Computed values

rMS-RPBEl predicts that TaW3 (Immm) has a density of states within about 0.2 eV of the Fermi level of 0.367 states/eV per atom and a mean Fermi velocity of 7.866 10⁵ m/s. optPBE-vdW gives TaCo6Al (P4/mmm) a density of states within about 0.4 eV of the Fermi level of 1.389 states/eV per atom, a spin polarisation near the Fermi level of -18.68 % and a largest spin moment on one atom of 0.836 μB. DFT-HSE06 predicts that Mg2C3 (Pnnm) has a theoretical widest gap near the Fermi level of 2.446 eV and a theoretical gap between filled and empty levels of 2.446 eV. WC predicts that a (11-20)-oriented slab of BaCu2Al (~13 Å thick, indexed on the ordered crystal's axes, outermost Ba replaced by Ca) has a work function of 3.5 eV. DFT (LDA) gives the (100) Ba2CaS3 surface (Immm) (d_slab = 8.6 Å) (remark: doubtful: it includes the strain energy of another functional's geometry) a surface energy of 0.9 J/m². DFT-PBEsol gives the (110) surface of CrGeO4 (I41md) (8.8 Å film) a work function of 6.5 eV. rVV10 gives a sheet of TiHfTaSe6 (Cm) (1 layer) a formation energy of -0.9 eV per atom. DFT-r2SCAN predicts that substitutional cadmium on the antimony site (CdSb) in trigonal Cs3Sb2Cl9 (P-3m1) (25% Cd doping) has a theoretical gap between filled and empty levels of 0.000 eV. In the lab, K2S3 (Cmc21) shows a volume of 27.08 Å³/atom (diffraction). DFT-PBEsol predicts that K2S3 (Cmc2_1) has a volume of 26 Å³ per atom. r²SCAN+rVV10 gives a neutral cadmium vacancy (VCd) (next to 2 S and 2 Se) in ordered Mg0.25Cd0.75S0.75Se0.25 (Cm) (48-atom supercell) (remark: doubtful: the moment doesn't fit the electron count, so bands are partly filled on this k-mesh) a net spin moment of the cell of 1.859 μB and a largest spin moment on one atom of 0.332 μB. DFT-r2SCAN predicts that the (010) Ta2Ti3C5 surface (Immm) (d_slab = 8.7 Å) has a surface energy of 1.7 J/m². DFT-HSE06 gives the (100) V3C surface (Pnma) (d_slab = 8.2 Å) a density of states within about 0.2 eV of the Fermi level of 0.453 states/eV per atom. DFT-r2SCAN predicts that the (001) PbTe2 surface (Pa-3) (d_slab = 7.6 Å) has an electron affinity of 3.4 eV. DFT-HSE06 predicts that Pt8CuAg3 (P-4m2) (remark: doubtful: it includes the strain energy of another functional's geometry) has a formation energy of 0.0 eV per atom. HLE17 gives the (110) ordered In0.5Al0.5S surface (C2/m) (d_slab = 15.2 Å) an electron affinity of 5.4 eV. DFT-r2SCAN predicts that the (100) surface of Pd5Au2Te (I4/mmm) (8.1 Å film) has a mean distance to the nearest neighbour of 2.704 Å, a distance between the film's outermost nuclei of 6.222 Å and a shortest distance between two atoms of 2.663 Å. DFT-r2SCAN predicts that the (110) surface of Ru2AlSi (P4/mmm) (8.3 Å film) has a surface energy of 2.3 J/m². MS-B86bl gives the (111) surface of VCr (Fd-3m) (6.6 Å film) a density of states within about 0.2 eV of the Fermi level of 0.986 states/eV per atom. DFT-PBEsol predicts that substitutional aluminum on the germanium site (AlGe) in BeHgGeSe4 (I-4) (1 out of 5) has a substitution energy of -0.5 eV. DFT-HSE06 gives the (110) Cd2OS surface (I-42d) (d_slab = 5.8 Å) a mean distance to the nearest neighbour of 2.214 Å, a distance between the film's outermost nuclei of 4.873 Å and a shortest distance between two atoms of 2.094 Å. N12 predicts that the (100) Ta2MoSi2 surface (P4/mbm) (d_slab = 9.8 Å) has a work function of 4.2 eV. DFT-r2SCAN predicts that the (11-20) surface of SrPtTeO6 (P312) (7.9 Å film) has a surface energy of 1.6 J/m². DFT-r2SCAN predicts that substitutional cadmium on the magnesium site (CdMg) in Sr4Mg3 (Cmmm) (1 out of 12) has a substitution energy of -0.3 eV. DFT-PBEsol gives Co3NiPt4Se16 (P1) (remark: doubtful: it includes the strain energy of another functional's geometry) a formation energy of -0.3 eV per atom. DFT-PBEsol gives ZrCuSi (Pnma) a density of states within about 0.4 eV of the Fermi level of 0.444 states/eV per atom. PET-MAD-S 1.6 (machine-learned potential) predicts that substitutional beryllium on the silicon site (BeSi) in fluorite-type CoSi2 (Fm-3m) (1 out of 32) has a substitution energy of 1.0 eV. DFT-HSE06 gives Cu7Ge (Fm-3m) (remark: doubtful) a density of states within about 0.4 eV of the Fermi level of 0.228 states/eV per atom. SevenNet-l3i5 (machine-learned potential) gives substitutional tantalum on the calcium site (TaCa) (site 3 of 3) in ordered Sr0.25Ca0.75Cu (P3m1) (1 out of 12) a substitution energy of 2.8 eV. DFT-PBEsol predicts that the (010) SrPS4 surface (P-1) (d_slab = 12.7 Å) has an ionization energy of 6.4 eV. DFT (LDA) gives Au substituting for Zn in CaZn2Ga3 (P6/mmm) (1 in 12) (remark: doubtful: it includes the strain energy of another functional's geometry) a substitution energy of -0.8 eV. DFT-HSE06 predicts that the (110) Ta4Rh5In surface (P4/mmm) (d_slab = 4.1 Å) has a work function of 4.3 eV. DFT-r2SCAN predicts that substitutional nickel on the aluminum site (NiAl) in AlSb (F-43m) (1 out of 27) has a lattice constant a of 6.162 Å, a mean distance from the doped site to its 4 nearest neighbours of 2.521 Å and a change in volume per atom of -0.756 %.